Computed values

r2SCAN predicts that GdP (gadolinium monophosphide) in Fm-3m (remark: may be too low, without LO-TO splitting) has a highest phonon frequency of 307 cm-1. r²SCAN+rVV10 gives K3MoOS4H in Pmn21 a highest phonon frequency of 2630 cm-1, a mean phonon frequency of 294 cm-1, a Debye temperature of the mean phonon frequency of 564 K, a widest phonon gap of 1732 cm-1, a zero point energy of 54.7 meV/atom and an isochoric specific heat at 298 K of 0.598 J/(g K). r2SCAN predicts that Mo2Tl3LiO8 in P63mc has a highest phonon frequency of 979 cm-1, a mean phonon frequency of 306 cm-1, a Debye temperature of the mean phonon frequency of 588 K, a widest phonon gap of 257 cm-1, a zero point energy of 57.0 meV/atom and an isochoric specific heat at 298 K of 0.295 J/(g K). r2SCAN predicts that orthorhombic CoMnSi has a highest phonon frequency of 445 cm-1, a mean phonon frequency of 261 cm-1, a Debye temperature of the mean phonon frequency of 501 K, a widest phonon gap of 54 cm-1, a zero point energy of 48.6 meV/atom and an isochoric specific heat at 298 K of 0.456 J/(g K). r2SCAN predicts that CaB6O10 (calcium hexaborate) in P21/c has a highest phonon frequency of 1525 cm-1, a highest longitudinal phonon frequency at gamma of 1520 cm-1, a mean phonon frequency of 674 cm-1, a Debye temperature of the mean phonon frequency of 1294 K, a widest phonon gap of 91 cm-1 and a zero point energy of 125.4 meV/atom. r2SCAN gives ErAuPb in F-43m (remark: may be too low, without LO-TO splitting) a highest phonon frequency of 137 cm-1. r2SCAN predicts that LaYS3 (lanthanum yttrium sulfide) in P21/m has a highest phonon frequency of 349 cm-1, a highest longitudinal phonon frequency at gamma of 349 cm-1, a mean phonon frequency of 183 cm-1, a Debye temperature of the mean phonon frequency of 352 K, a widest phonon gap of 0 cm-1 and a zero point energy of 34.1 meV/atom. r²SCAN+rVV10 gives C4H4Li2O6 (dilithium tartrate) in Cc a highest phonon frequency of 3181 cm-1, a highest longitudinal phonon frequency at gamma of 3180 cm-1, a mean phonon frequency of 906 cm-1, a Debye temperature of the mean phonon frequency of 1738 K, a widest phonon gap of 1335 cm-1 and a zero point energy of 168.5 meV/atom. r²SCAN+U predicts that inverse spinel nickel manganite in Imma has a highest phonon frequency of 654 cm-1, a highest longitudinal phonon frequency at gamma of 654 cm-1, a mean phonon frequency of 366 cm-1, a Debye temperature of the mean phonon frequency of 702 K, a widest phonon gap of 0 cm-1 and a zero point energy of 68.1 meV/atom. r²SCAN+rVV10 gives In4CdI6 in P4/mnc a highest phonon frequency of 153 cm-1, a highest longitudinal phonon frequency at gamma of 152 cm-1, a mean phonon frequency of 60 cm-1, a Debye temperature of the mean phonon frequency of 116 K, a widest phonon gap of 32 cm-1 and a zero point energy of 11.2 meV/atom. r2SCAN gives PdLi2H2 in I4/mmm a highest phonon frequency of 1824 cm-1, a mean phonon frequency of 534 cm-1, a Debye temperature of the mean phonon frequency of 1024 K, a widest phonon gap of 734 cm-1, a zero point energy of 99.3 meV/atom and an isochoric specific heat at 298 K of 0.677 J/(g K). r²SCAN+rVV10 predicts that PuCuFrS3 in Cmcm (remark: has imaginary modes; may be too low, without LO-TO splitting) has a highest phonon frequency of 319 cm-1. r²SCAN+U gives V2TiO6 in Cm a highest phonon frequency of 912 cm-1, a highest longitudinal phonon frequency at gamma of 902 cm-1, a mean phonon frequency of 405 cm-1, a Debye temperature of the mean phonon frequency of 777 K, a widest phonon gap of 8 cm-1 and a zero point energy of 75.3 meV/atom. r2SCAN gives Ag6ZnF8 in R-3 a highest phonon frequency of 425 cm-1, a mean phonon frequency of 165 cm-1, a Debye temperature of the mean phonon frequency of 317 K, a widest phonon gap of 31 cm-1, a zero point energy of 30.8 meV/atom and an isochoric specific heat at 298 K of 0.404 J/(g K). r²SCAN+rVV10 predicts that Y2BaS4 in Pnma has a highest phonon frequency of 349 cm-1, a highest longitudinal phonon frequency at gamma of 349 cm-1, a mean phonon frequency of 183 cm-1, a Debye temperature of the mean phonon frequency of 350 K, a widest phonon gap of 0 cm-1 and a zero point energy of 34.0 meV/atom. r2SCAN gives YB12 (yttrium dodecaboride) in Fm-3m a highest phonon frequency of 1048 cm-1, a mean phonon frequency of 625 cm-1, a Debye temperature of the mean phonon frequency of 1200 K, a widest phonon gap of 42 cm-1, a zero point energy of 116.3 meV/atom and an isochoric specific heat at 298 K of 0.760 J/(g K). Experiment gives it a Debye temperature of 1040 K. r²SCAN+rVV10 predicts that GaS (gallium monosulfide) in P-6m2 has a highest phonon frequency of 377 cm-1, a mean phonon frequency of 222 cm-1, a Debye temperature of the mean phonon frequency of 426 K, a widest phonon gap of 65 cm-1, a zero point energy of 41.3 meV/atom and an isochoric specific heat at 298 K of 0.438 J/(g K). Experimentally, GaS (hexagonal, P63/mmc) has a Debye temperature of 215 K. r²SCAN+rVV10 gives Mg2Cd2TeSe3 in C2 a highest phonon frequency of 313 cm-1, a highest longitudinal phonon frequency at gamma of 313 cm-1, a mean phonon frequency of 151 cm-1, a Debye temperature of the mean phonon frequency of 290 K, a widest phonon gap of 64 cm-1 and a zero point energy of 28.1 meV/atom. r²SCAN+U gives Mn3Mg8O11 in R-3m a highest phonon frequency of 695 cm-1, a highest longitudinal phonon frequency at gamma of 691 cm-1, a mean phonon frequency of 361 cm-1, a Debye temperature of the mean phonon frequency of 693 K, a widest phonon gap of 0 cm-1 and a zero point energy of 67.2 meV/atom. r²SCAN+U predicts that Mn3Ni2O8 in C2/m has a highest phonon frequency of 736 cm-1, a highest longitudinal phonon frequency at gamma of 723 cm-1, a mean phonon frequency of 418 cm-1, a Debye temperature of the mean phonon frequency of 802 K, a widest phonon gap of 0 cm-1 and a zero point energy of 77.8 meV/atom. r²SCAN+rVV10 predicts that hexagonal GST-124 in R-3m has a highest phonon frequency of 174 cm-1, a mean phonon frequency of 90 cm-1, a Debye temperature of the mean phonon frequency of 173 K, a widest phonon gap of 0 cm-1, a zero point energy of 16.8 meV/atom and an isochoric specific heat at 298 K of 0.208 J/(g K). Experiment gives it a Debye temperature of 164 K (trigonal layered septuple-layer structure with Ge/Sb site disorder, single crystal, calorimetric, low-temperature heat capacity fit). r2SCAN gives CaCu3Ga2Sb2O12 in Pn-3 a highest phonon frequency of 732 cm-1, a mean phonon frequency of 365 cm-1, a Debye temperature of the mean phonon frequency of 701 K, a widest phonon gap of 28 cm-1, a zero point energy of 68.0 meV/atom and an isochoric specific heat at 298 K of 0.470 J/(g K). r2SCAN gives Cr2MnNa2Se6 in C2/m (remark: may be too low, without LO-TO splitting) a highest phonon frequency of 290 cm-1. r²SCAN+rVV10 predicts that BaLaCuTe2Se in Cmcm has a highest phonon frequency of 205 cm-1, a highest longitudinal phonon frequency at gamma of 205 cm-1, a mean phonon frequency of 102 cm-1, a Debye temperature of the mean phonon frequency of 195 K, a widest phonon gap of 0 cm-1 and a zero point energy of 18.9 meV/atom.